Calculated properties

monoclinic Sr$_2$ScNbO$_6$ in No. 12 / PBEsol / bulk modulus K: 160 GPa
Zr2Ta3Nb3O12 in P1 / SevenNet-0 (machine-learned potential) / bulk modulus K: 115 GPa
hexagonal ScZrCu$_2$Ga$_2$ in No. 187 / PBEsol / bulk modulus K: 114 GPa
tetragonal HfTaMg$_2$ in No. 123 / PET-OMat-S (machine-learned potential) / bulk modulus K: 82 GPa
Mg3Cd5S5Te3 in P3m1 / PET-OMat-S (machine-learned potential) / bulk modulus K: 44 GPa
MgCd3Se2Te2 in Cmm2 / PET-OMat-S (machine-learned potential) / bulk modulus K: 39 GPa
tetragonal CaSnS$_2$ in No. 123 / LDA / bulk modulus K: 67 GPa
SrCaMgP2 in Cmc21 / PET-MAD-S 1.6 (machine-learned potential) / bulk modulus K: 46 GPa
cubic Ca$_4$Te$_3$O in No. 221 / PET-MAD-S 1.6 (machine-learned potential) / bulk modulus K: 44 GPa
alpha-cristobalite SiO2 in P41212 / PBEsol / bulk modulus K: 14 GPa [expt.: bulk modulus 11.5 GPa (single crystal, X-ray diffraction under pressure)]
NbMo5PtIr in Pmm2 / PET-MAD-S 1.6 (machine-learned potential) / bulk modulus K: 198 GPa
Ba3ZnO in Pm-3m / SevenNet-0 (machine-learned potential) / bulk modulus K: 39 GPa
hexagonal Ta$_4$Ti$_3$ in No. 191 / SevenNet-l3i5 (machine-learned potential) / bulk modulus K: 170 GPa
monoclinic ordered K₁.₅Rb₀.₅LiBi in Pm / PBEsol / bulk modulus K: 14 GPa
HfSn3S5Se3 in R3m / MACE-MPA-0 (machine-learned potential) / bulk modulus K: 33 GPa
SnSi5C6 in P31m / PBEsol / bulk modulus K: 206 GPa
cubic YLaPdCu in No. 216 / SevenNet-0 (machine-learned potential) / bulk modulus K: 68 GPa
WTiRu6 in P-6m2 / PBEsol / bulk modulus K: 306 GPa
SrCaMgAs2 in Cmc21 / PET-OMat-S+D3(BJ) (machine-learned potential) / bulk modulus K: 45 GPa
MnRu3Sn8 in P422 / MACE-MPA-0 (machine-learned potential) / bulk modulus K: 104 GPa
Pt7Te in Fm-3m / vdW-DF3-opt1 / bulk modulus K: 235 GPa
tetragonal In$_4$PAs$_2$Sb in No. 115 / PBEsol / bulk modulus K: 54 GPa
Au5InGe in P4/mmm / PBEsol / bulk modulus K: 126 GPa
triclinic Cd$_6$Se$_2$TeS$_3$ in No. 1 / PBEsol / bulk modulus K: 54 GPa